Calculated properties

Task: estimate the PBEsol result for La₂Cu₄AsP₃ (Amm2).
Answer: formation energy -0.77 eV per atom

Task: estimate the HSE06 result for a cesium atom occupying a barium lattice site (site 2 of 2) in Ba₆NO₃F₂ (C2/m) (1 in 18).
Answer: density of states within about 0.4 eV of the Fermi level 0.153 states/eV per atom

Task: estimate the r2SCAN result for BaPt₂As₂ (I4/mmm).
Answer: density of states within about 0.2 eV of the Fermi level 0.475 states/eV per atom

Q: What does mBEEF give for the (010) Sc₂Se₃ surface (P2₁/m) (5.7 Å film)?
A: The ionization potential is 5.83 eV.

Task: estimate the SevenNet-0 (machine-learned potential) result for Y₆Ni₃PtAg₆ (P6̄).
Answer: transverse speed of sound in a polycrystal 1.476 km/s and elastic Debye temperature 180.0 K

Task: estimate the HSE06 result for Ga₂STe₂ (Imm2).
Answer: lattice constant a 4.146 Å, lattice constant b 12.01 Å, lattice constant c 5.931 Å, density 4.800 g/cm³, mean distance to the nearest neighbour 2.396 Å and shortest distance between two atoms 2.230 Å

Task: estimate the HSE06 result for a neutral carbon vacancy in LaCoC (P4₂/mmc) (24-atom cell).
Answer: spin polarisation near the Fermi level -7.13 %, net spin moment of the cell 11.42 μB and largest spin moment on one atom 1.808 μB

Q: What does r2SCAN give for a barium atom occupying a lanthanum lattice site in MgLa₂Si₂ (P4/mbm) (1 in 12)?
A: The density of states within about 0.4 eV of the Fermi level is 0.393 states/eV per atom.

Q: What does PET-MAD-S 1.6 (machine-learned potential) give for the (101) Nb₂MoGa₂ surface (P4/mbm) (10.9 Å film)?
A: The surface energy is 2.51 J/m².

Task: estimate the PET-OMAD-S (machine-learned potential) result for TaW4Mo (P-3m1).
Answer: lowest optical phonon at the zone centre (negative if imaginary) 138.4 cm⁻¹

Q: What does r2SCAN+D3(BJ) give for SnGe₃S₄Se₄ (P222)?
A: The density is 3.799 g/cm³, the mean distance to the nearest neighbour is 2.319 Å, the lattice constant a is 6.011 Å, the lattice constant b is 6.080 Å, the lattice constant c is 9.336 Å and the mean distance from Sn to its 4 nearest neighbours is 2.520 Å.

Task: estimate the HSE06 result for a neutral platinum vacancy in SrPtGa₆ (P4/mmm) (32-atom cell).
Answer: density of states within about 0.4 eV of the Fermi level 0.249 states/eV per atom

Q: What does WC give for a 2D sheet of SnInS₂Br (P2₁/m) (2 layers)?
A: The ionization potential is 5.92 eV.

Task: estimate the PBEsol+DMFT result for a copper atom occupying a silver lattice site in HfPd₆Ag (P4/mmm) (1 in 4).
Answer: largest lasting moment of a d shell in the paramagnet 0.038 μB and largest instantaneous moment of a d shell 0.603 μB

Task: estimate the HSE06 result for S substituting for O in Ba3SiO (Pnma) (1 in 8).
Answer: computed widest gap near the Fermi level 0.899 eV and computed gap between filled and empty levels 0.899 eV
In experiments on undoped Ba3SiO (orthorhombic inverse perovskite, Pnma), the band gap is 0.62 eV (ceramic, 300 K, diffuse reflectance).

Task: estimate the PBEsol result for a phosphorus atom occupying a tellurium lattice site in Hf₅Te₄ (I4/m) (1 in 12).
Answer: density of states within about 0.4 eV of the Fermi level 0.579 states/eV per atom

Task: estimate the r2SCAN+D3(BJ) result for a neutral sulfur antisite on the tungsten site (site 2 of 3) in NbW₃S₇Se (P3m1) (36-atom cell).
Answer: mean outward shift of the defect site's first shell of neighbours 0.062 Å and largest shift of a host atom 0.108 Å

Task: estimate the WC result for Al₆N₅P (P31m).
Answer: computed widest gap near the Fermi level 3.202 eV and computed gap between filled and empty levels 3.202 eV

Task: estimate the HSE06 result for the (11-20) surface of Ba2NiCu (R3m) (6.4 Å film).
Answer: density of states within about 0.2 eV of the Fermi level 0.429 states/eV per atom

Task: estimate the r2SCAN result for the (110) surface of TiMnRh2 (P4/mmm) (6.5 Å film).
Answer: density of states within about 0.2 eV of the Fermi level 0.614 states/eV per atom and largest spin moment on one atom 4.089 μB

Q: What does PBEsol give for NiCN₂ (Cmcm)?
A: The largest spin moment on one atom is 1.140 μB.

Q: What does r2SCAN+rVV10 give for the (101) Ta₄CoAl surface (P4/mcc) (7.8 Å film)?
A: The surface energy is 3.08 J/m².

Task: estimate the PBEsol+DMFT result for TaMnPt₂ (I4/mmm).
Answer: largest lasting moment of a d shell in the paramagnet 2.880 μB and largest instantaneous moment of a d shell 3.196 μB

Task: estimate the PET-OMat-S+D3(BJ) (machine-learned potential) result for a zirconium atom occupying a thorium lattice site in ThSnI₆ (P3̄1c) (1 in 4).
Answer: substitution energy 1.55 eV

Q: What does PBEsol give for Cd₃ZnS₂Te₂ (P3m1) (remark: doubtful: the gap is so narrow that the bands may be crossed or inverted)?
A: The computed smallest direct gap is 0.061 eV.

Q: What does PBEsol give for the (010) In₅P₂As₂Sb surface (Cm) (4.3 Å film)?
A: The ionization potential is 5.15 eV.

Task: estimate the PET-OMAD-S (machine-learned potential) result for the (110) Y₂HfN₃ surface (I4/mmm) (9.5 Å film).
Answer: surface energy 1.14 J/m²

Task: estimate the HSE06 result for CdZn₃Se₄ (Pmm2).
Answer: computed widest gap near the Fermi level 2.068 eV and computed gap between filled and empty levels 2.068 eV
In the lab, CdZn3Se4 (alloy, F-43m) shows a band gap of 2.46 eV (film, 15 K, photoluminescence).

Q: What does PBEsol+DMFT give for Mn₂FePtNi₄ (Cmmm)?
A: The largest lasting moment of a d shell in the paramagnet is 3.569 μB and the largest instantaneous moment of a d shell is 3.725 μB.

Q: What does r2SCAN give for the (100) In₄SnTe₅ surface (I4/mmm) (8.8 Å film)?
A: The work function is 4.52 eV.

Q: What does HISS give for LaRhCoAs₂ (P4/nmm)?
A: The density of states within about 0.4 eV of the Fermi level is 0.265 states/eV per atom.

Task: estimate the MACE-MPA-0 (machine-learned potential) result for the (100) Ca₂Pd₃ surface (P4/mbm) (7.0 Å film).
Answer: surface energy 0.85 J/m²